Simulation summary

monoclinic Hg$_3$ZrSe$_2$Cl$_6$ in No. 14
functional: r²SCAN+D3(BJ)
theoretical maximum bandgap in the neighbourhood of the Fermi energy: 3.098 eV
theoretical HOMO-LUMO gap: 3.098 eV

tetragonal WMnNi$_2$ in No. 139
functional: PBEsol
formation energy from the elements: -0.06 eV/atom

tetragonal SrNb$_5$O$_8$ in No. 83, neutral missing O atom (site 2 of 2), supercell of 28 atoms
functional: HSE06
density of states within about 0.4 eV of the Fermi energy: 0.134 states/eV per atom

HfTiGe2O8 in P2, neutral Ge vacancy (site 2 of 2), 24-atom cell, from the pure elements
functional: SCAN+rVV10
remark: doubtful: it includes the strain energy of another functional's geometry
E$_{form}$: 10.95 eV

hexagonal HfIrGe in No. 186, (10$\bar{1}$0) face, 11.0 Å thin film
functional: r²SCAN+SOC
remark: doubtful: it includes the strain energy of another functional's geometry
surface energy: 1.98 J/m^2

monoclinic Mg$_3$Sc$_2$SiO$_8$ in No. 8, neutral antisite Mg on the Sc sublattice (site 1 of 2), 28-atom cell, chemical potentials of the pure elements
functional: HSE06
E$_{form}$: 5.59 eV

cubic CoMgIn$_3$ in No. 221
functional: r2SCAN
K$_0$: 58 GPa

tetragonal Ca$_4$LaSe$_5$ in No. 139, neutral missing Se atom (next to 6 Ca), 30-atom cell, chemical potentials of the pure elements
functional: PET-OMat-S (machine-learned potential)
E$_{form}$: 4.70 eV

Sr2CaPd3Sb4 in P-4m2, neutral Sb vacancy (site 1 of 3), 30-atom cell, from the pure elements
functional: PET-OMat-S (machine-learned potential)
E$_{form}$: 1.06 eV

Cs2PbZn2S4 in C2/m, Te substituting for S (3-fold site), 1 in 12
functional: PBEsol
substitution energy E$_{sub}$: 0.74 eV

rock-salt ZrN in No. 225, (001) face, 11.4 Å thin film
functional: r2SCAN
work function Φ: 2.18 eV
experimental value: ZrN (Fm-3m): work function 3.9 eV

monoclinic SiGe$_8$C in No. 8
functional: OFR2
theoretical energy band gap: 0.00 eV

CdCl2 in R-3m, sheet, 5 layers
functional: LDA
theoretical E$_g$ (direct): 3.303 eV
experimental value: bulk CdCl2 (R-3m): band gap 6.4 eV (single crystal, near-normal-incidence reflectance)

TaTi3Si2Ge2 in Pmm2, Nb substituting for Ta, 1 in 4
functional: PBEsol
density of states within about 0.4 eV of the Fermi energy: 0.583 states/eV per atom

Ta3Sn in P4/mmm, Bi substituting for Sn, 1 in 8
functional: r2SCAN
unit-cell parameter a: 4.430 angstrom
lattice parameter c: 3.797 angstrom
avg. dopant–NN distance (12 neighbors): 3.012 angstrom
relative change in mean atomic volume: 0.543 %

triclinic Pt$_3$Ge$_2$Si$_2$ in No. 2
functional: mBEEF
density of states within about 0.4 eV of the Fermi energy: 0.291 states/eV per atom

rhombohedral Mg$_4$Rh$_2$AuCu in No. 166, substitutional Sn on the Mg site (14-fold site), substitution level 1/16
functional: r²SCAN+SOC
density of states within about 0.4 eV of the Fermi energy: 0.386 states/eV per atom

monoclinic NbTeSeI$_2$ in No. 12
functional: LDA
directional harmonic mean hole mass ⟨1/m$_h$*⟩⁻¹: 1.167 m0

orthorhombic Sc$_2$CuS in No. 63
functional: r²SCAN+D3(BJ)-ATM
density of states within about 0.2 eV of the Fermi energy: 0.486 states/eV per atom

orthorhombic AuAg in No. 51
functional: PBEsol
formation energy from the elements: -0.05 eV/atom
experimental value: Ag0.5Au0.5 (alloy, Fm-3m): formation enthalpy -0.95 kcal/mol (solid solution)

Fe3Ir in Pmmn
functional: PBEsol
remark: doubtful
unit-cell parameter a: 3.993 angstrom
lattice parameter b: 5.030 angstrom
lattice parameter c: 4.387 angstrom
mass per unit volume: 13.56 g/cm3
average nearest-neighbor distance ⟨d$_{NN}$⟩: 2.457 angstrom
shortest nearest-neighbor distance: 2.439 angstrom

KCaBiI6 in P312, (11-20) surface, 15.8 Å film
functional: PET-OMAD-S (machine-learned potential)
surface energy: 0.16 J/m^2

monoclinic Fe$_3$Pt$_2$Ni$_5$ in No. 10
functional: PBEsol+DMFT
largest long-lived d-shell local moment in the paramagnetic state: 2.446 Bohr magnetons
largest instantaneous d-shell moment m$_{inst}$: 2.708 Bohr magnetons

trigonal BaSbAs in No. 156, (11$\bar{2}$0) face, 14.4 Å thin film
functional: r2SCAN
average nearest-neighbor distance ⟨d$_{NN}$⟩: 2.906 angstrom
separation of the film's two opposite outermost atomic planes: 13.22 angstrom
shortest nearest-neighbor distance: 2.569 angstrom

Y$_2$HfGa$_2$, (100)-oriented film, thickness: approx. 14 Å, indexing: ordered cell, substitution: Al for outermost Ga
functional: HSE06
density of states within about 0.2 eV of the Fermi energy: 0.813 states/eV per atom

TaNbW2 in P4mm
functional: LDA
density of states within about 0.4 eV of the Fermi energy: 0.683 states/eV per atom

K3ScF6 in C2/m
functional: G0W0+BSE
binding energy E$_{bind}$ of the lowest momentum-direct exciton: 3.151 eV
lowest optically allowed excitonic transition energy: 7.623 eV
RI at 589 nm (incl. excitons): 1.434

monoclinic CoNiAuAgSn$_4$ in No. 8
functional: BEEF-vdW
volume: 20.7 Å³ per atom

tetragonal Sc$_3$Ru$_2$Al in No. 123
functional: PET-MAD-S 1.6 (machine-learned potential)
formation energy from the elements: -0.64 eV/atom

orthorhombic Y$_5$SbBi$_4$ in No. 71
functional: SG4
density of states within about 0.2 eV of the Fermi energy: 0.163 states/eV per atom

rhombohedral Ti$_2$RhN in No. 166, (11$\bar{2}$0) face, 4.4 Å thin film
functional: r2SCAN
surface energy: 2.46 J/m^2

CsCl-type PdIn, substitutional Nb on the In site, substitution level 1/16
functional: HSEsol
density of states within about 0.4 eV of the Fermi energy: 0.363 states/eV per atom